Calculated properties

GeSi4C5 (space group I-4m2), +1.2% uniaxial strain along [110]; LDA; average volume per atom: 10.4 A^3/atom
2H-AgGaO2; LDA; average volume per atom: 11.6 A^3/atom; vs measured: AgGaO2 (Pna21): volume 13.59 Å³/atom (293 K, diffraction)
C15 ZrCr2 (space group Fd-3m); GGA-PBEsol; average volume per atom: 14.6 A^3/atom; vs measured: volume 15.65 Å³/atom (diffraction)
BaAl2TiO6 (space group R32); GGA-PBE; average volume per atom: 11.2 A^3/atom